First-principles data

Q: What does DFT (PBEsol) give for VInSr2O6 (space group No. 123)?
A: The mean atomic volume is 12.7 Å³/atom.

In the lab, VN (Fm-3m) shows a volume of 8.77 Å³/atom (diffraction).
Task: estimate the DFT (PBEsol) result for rocksalt VN (space group No. 225).
Answer: mean atomic volume 8.5 Å³/atom

Q: What does DFT (PBE) give for Nb2TiN3 (space group P2/m)?
A: The mean atomic volume is 10.4 Å³/atom.

Task: estimate the DFT (PBEsol) result for Au4CuAgSn6 (space group P3m1).
Answer: mean atomic volume 21.8 Å³/atom